Simulation summary

HgPb3S2Se2 in Pmm2 was studied in LDA, where its near-Fermi-level density of states (DOS, window half-width ≈ 0.2 eV) equals 0.106 states/eV per atom. Li₃SbTe₄ in I-42m, #121 was studied in PBEsol, where its average volume per atom equals 31.2 A^3/atom. CsGeRbS₄Th in P2/m, #10 was studied in MACE-MPA-0 (machine-learned potential), where its lowest optical-branch frequency at the BZ center (negative for an imaginary mode) equals -83.61 cm-1. Within BEEF-vdW, HfMgSc₂ in Cmmm, #65 is found to have a calculated E_gap of 0.00 eV. Within PET-OMat-S (machine-learned potential), ferroelectric lithium niobate (-1.2% [0001] uniaxial strain) is found to have a strain energy per atom of 0.878 meV per atom and a uniaxial stress (tension positive) of -2.112 GPa. AlF₆RbSn in P1, #1 was studied in r2SCAN (remark: doubtful; without LO-TO splitting), where its highest optical phonon frequency at Γ equals 645 cm-1. Measurements on MgZn2O3 (alloy, P63mc) find a band gap of 3.99 eV (film, optical transmission). MgZn2O3 in I-4m2 (-2% biaxial strain in the (001) plane) was studied in HSE06, where its calculated E_gap equals 3.15 eV. Within HSEsol, RuZn₂Zr₃ in P4/mmm, #123 is found to have a lowest optical-branch frequency at the BZ center (negative for an imaginary mode) of 86.80 cm-1. Within PET-OMAD-S+D3(BJ) (machine-learned potential), AsBGaN in P-6m2, #187 (under biaxial strain of -3% in the (0001) plane) (remark: doubtful: it relaxed to a cell whose proportions differ from the given one's by over 8%) is found to have an average volume per atom of 14.3 A^3/atom. Within r2SCAN, Hf₂Ru in P-3m1, #164 is found to have a lowest optical-branch frequency at the BZ center (negative for an imaginary mode) of 85.10 cm-1. Within PBEsol, Hf2CSn in R-3m is found to have an electrical resistivity at 300 K of 21.6 μΩ-cm. Within PBEsol, AgP₂Zr₆ in P-62m, #189 (remark: without LO-TO splitting) is found to have a highest optical phonon frequency at Γ of 307 cm-1. Within PET-OMat-S (machine-learned potential), BaFeO₃ in Pm-3m, #221 (under biaxial strain of -2.25% in the (001) plane) is found to have a strain energy per atom of 9.692 meV per atom and an average in-plane stress (tensile positive) of -5.417 GPa. Within PBEsol, Ge₅S₃Se₂ in R-3m, #166 is found to have a calculated E_gap of 0.00 eV. Within PBEsol, Co₂P₂Zr in P-3m1, #164 is found to have a near-Fermi-level density of states (DOS, window half-width ≈ 0.2 eV) of 0.829 states/eV per atom, an isotropic shear modulus μ (Hill approximation) of 86.52 GPa, an aggregate Young's modulus Y (VRH) of 225.7 GPa, a C11 of 296.1 GPa, a C12 of 139.7 GPa and a C13 of 140.3 GPa. Within HSE06, GaMoSb in I4mm, #107 is found to have an average volume per atom of 17.0 A^3/atom. In the lab, unstrained GeO2 (hexagonal, quartz type, P3121) shows a band gap of 6.6 eV. Within HSE12s, alpha-quartz germanium dioxide in P3₁21, #152 (+0.8% [1-100] uniaxial strain) is found to have a calculated E_gap of 5.90 eV. Within HSE06, Ga₃TiV₂ in Cmmm, #65 (-2.4% [010] uniaxial strain) is found to have a calculated E_gap of 0.00 eV. BiSe₃Tl₃ in R3m, #160 was studied in r2SCAN, where its hole effective mass mh* harmonically averaged over directions equals 0.443 mₑ. As₄GeMg₂Pb in I-4, #82 was studied in PBEsol, where its isotropic shear modulus μ (Hill approximation) equals 20.88 GPa, its aggregate Young's modulus Y (VRH) equals 55.07 GPa, its C11 equals 69.58 GPa, its C12 equals 41.13 GPa and its C13 equals 42.19 GPa. AuBr₃Fr₄ in Cmmm, #65 was studied in r²SCAN+SOC, where its heat of formation equals -1.58 eV/atom. Within rMS-RPBEl, YZr3 in Pmm2 (remark: doubtful: the average over energy may be far from the value at the Fermi level itself, and can even change the other way) is found to have a near-Fermi-level density of states (DOS, window half-width ≈ 0.2 eV) of 0.889 states/eV per atom and a mean Fermi speed of 2.593 10⁵ m/s. Within r²SCAN+D3(BJ), S₇TaY₃ in Cmcm, #63 (remark: doubtful) is found to have an average electronic part of the relative permittivity of 8.682 and a long-wavelength index of refraction (isotropic average) of 2.947. FrGaS2 in C2/c was studied in optB86b-vdW, where its calculated direct band gap equals 2.974 eV.